DFT results

Q: What does PBE+D3(BJ) give for AuGaF₄ (Cmmm, #65) (fixed AuAlF₄ cell)?
A: The computed minimum direct band gap is 0.401 eV.

Q: What does PBEsol+U give for Cu₂InAlO₄ (P2/m, #10) (biaxial ε_∥ = -1.6%, (001) plane)?
A: The computed minimum direct band gap is 1.216 eV.

Q: What does GLLB-SC give for a 2D slab of ScSnSbS₄?
A: The computed minimum direct band gap is 1.707 eV.

Q: What does r²SCAN give for AlBN2 (P3m1) (-2% uniaxial strain along [11-20])?
A: The computed minimum direct band gap is 5.526 eV.

Q: What does PBE0 give for TiO₂ (P4₂/nmc, #137)?
A: The computed minimum direct band gap is 4.785 eV.
As measured, TiO2 (anatase, I41/amd) has a smallest direct gap of 3.5 eV.

Q: What does BLYP give for LaTaO4 (P2/c) (+0.5% uniaxial strain along [001])?
A: The computed minimum direct band gap is 4.267 eV.

Task: estimate the r²SCAN result for Na₂TaNbO₆ (Pmm2, #25) (P = 12 GPa).
Answer: computed minimum direct band gap 2.707 eV

Q: What does LDA give for GeBiSb₃Te₇ (P3m1, #156) (remark: doubtful: the gap is so narrow that the bands may be crossed or inverted)?
A: The computed minimum direct band gap is 0.029 eV.

Task: estimate the GGA-PBE result for Ga2B3N4P (Imm2) (on the lattice of Al2B3N4P).
Answer: computed minimum direct band gap 1.011 eV

Task: estimate the GW (G₀W₀@PBE) result for α-AlF3 (R-3c).
Answer: computed minimum direct band gap 12.16 eV
In experiments on it, the band gap is 11.0 eV (approximate value).

Task: estimate the GGA-PBEsol result for ordered Mg₀.₅Zn₀.₅O (P-3m1, #164) (+1.2% uniaxial deformation along [11-20]).
Answer: computed minimum direct band gap 1.869 eV
When Mg0.5Zn0.5O (alloy, P63mc) is measured, the band gap is 4.5 eV (film).

Q: What does LDA give for a 2D slab of Sb₂SeTe₂?
A: The computed minimum direct band gap is 0.825 eV.

Task: estimate the LDA result for ordered Ga₀.₇₅Al₀.₂₅As (Pm, #6).
Answer: computed minimum direct band gap 0.651 eV
As measured, Ga0.75Al0.25As (alloy, F-43m) has a band gap of 1.81 eV (film, 300 K, direct, reflectivity).

Q: What does PBE0 give for LaYO₃ (P-3m1, #164) ([11-20]–[1-100] shear strain: +3.38%)?
A: The computed minimum direct band gap is 5.928 eV.

Task: estimate the HSE06@PBE result for SnC (P6₃mc, #186) (P = 16 GPa).
Answer: computed minimum direct band gap 2.328 eV

Q: What does GGA-PBE give for RuSi (F-43m, #216)?
A: The computed minimum direct band gap is 0.426 eV.
As measured, RuSi (P213) has a band gap of 0.26 eV (electrical transport).